Calculated properties

HgInAlTe4 (I-4) was studied in hybrid DFT (HSE06), where its calculated energy band gap equals 1.74 eV. In$_5$CdPt$_3$ (P3m1, trigonal) was studied in DFT (r2SCAN), where its width of the photon-energy range with indefinite permittivity equals 0.00 eV, its chroma C* equals 31, its CIELAB lightness equals 87, its CIELAB a* equals 1, its CIELAB yellow-blue coordinate b* equals 31 and its smallest principal plasma frequency ħω_p equals 6.65 eV. Within Boltzmann equation in PET-MAD, on a structure that the potential relaxed and DFT didn't, Hf$_2$N$_2$S (P6$_3$/mmc, hexagonal) (temperature: 300) is found to have a mean LTC at 300 K (phonon Boltzmann equation, machine-learned force field) of 12.32 W m-1 K-1, a κ$_L$ along the highest-κ$_L$ direction (BTE, MLIP, 300 K) of 15.52 W m-1 K-1, a min. principal κ$_L$ (300 K, BTE, MLIP) of 5.91 W m-1 K-1, a max/min LTC anisotropy at 300 K (MLIP-BTE) of 2.62, an average lattice thermal conductivity without isotope scattering at 300 K from the Boltzmann transport equation with a machine-learned interatomic potential of 12.46 W m-1 K-1 and a mean relative phonon linewidth at 300 K (BTE, machine-learning potential) of 0.9 %. Ag$_5$Pd$_4$Pr (P4/mmm, tetragonal) was studied in DFT (r2SCAN), where its enthalpy of formation equals -0.32 eV per atom. Within DFT (PBEsol), Sn$_2$Y (I4$_1$/amd, tetragonal) is found to have a density ρ of 7.14 g/cm^3 and an electronic density of states at the Fermi level N(E$_F$) of 0.41 per eV per atom. xenotime YPO$_4$ (I4$_1$/amd, tetragonal) was studied in DFT (r2SCAN), where its low-frequency dielectric constant equals 8.6. When it is measured, the static permittivity is 8.1 (xenotime, natural mineral). Within DFT (r2SCAN), Al$_2$SiO$_5$ (Imm2, orthorhombic) is found to have an electronic dielectric constant of 2.28, a lowest zone-center optical phonon frequency of 112 cm⁻¹ and a maximum zone-center phonon frequency with LO-TO splitting of 1158 cm⁻¹. InZn$_2$AgSe$_4$ (I$\bar{4}$, tetragonal) was studied in DFT (r2SCAN), where its volume per atom equals 25.2 Å³/atom. Ag$_3$PS$_4$ (I$\bar{4}$2m, tetragonal) was studied in HSE06+D3, where its calculated energy band gap equals 2.27 eV. Experimentally, Ag3PS4 (Pmn21) has an optical gap of 2.43 eV (at room temperature, by diffuse reflectance). CsCuCdS2 (Cm) was studied in DFT (r2SCAN), where its total magnetic moment per atom equals 0.00 μ_B/atom. Within r²SCAN+D4, γ-GeSe is found to have a DOS effective mass of electrons m$_{de}$ of 1.41 m0, a closest approach in energy of the next band to the lowest conduction band in the vicinity of the CBM of 0.12 eV, an electron effective mass in the lightest direction of 0.26 m0, a m*$_e$ along the heaviest axis of 0.56 m0, a vertical energy gap from the conduction band edge to the next band up of 0.27 eV and a m*$_{DOS}$,h of 1.15 m0. Within DFT (PBEsol), Zn$_2$PtLa$_6$ (P$\bar{6}$2m, hexagonal) is found to have a density ρ of 7.75 g/cm^3 and an electronic density of states at the Fermi level N(E$_F$) of 1.05 per eV per atom. Within DFT (PBEsol), ZnPdRh$_2$Li$_2$ (P$\bar{6}$m2, hexagonal) is found to have a ρ$_{el}$-ph (T = 300 K, lowest-resistivity direction) of 6.84 micro-ohm cm, a ratio of the largest to the smallest principal resistivity of 8.46, an electron-phonon resistivity at 77 K in the Ziman approximation of 1.50 micro-ohm cm, a temperature coefficient of the phonon-limited resistivity at 300 K of 0.36 % per K, an electron momentum relaxation time at 300 K (Drude model) of 16.0 fs and a PBEsol plasma energy of 5.63 eV. TaCaO$_2$N (Pmc2$_1$, orthorhombic) was studied in DFT (r2SCAN), where its volume per atom equals 12.3 Å³/atom. In$_7$Pd$_3$ (Im$\bar{3}$m, cubic) was studied in DFT (r2SCAN), where its volume per atom equals 21.4 Å³/atom. LuSrTe$_2$ (R$\bar{3}$m, rhombohedral) was studied in DFT (r2SCAN), where its density ρ equals 6.80 g/cm^3, its energy above the convex hull of competing phases equals 52 meV per atom, its E$_{coh}$ per atom equals 4.29 eV per atom and its electronic density of states at the Fermi level N(E$_F$) equals 0.42 per eV per atom.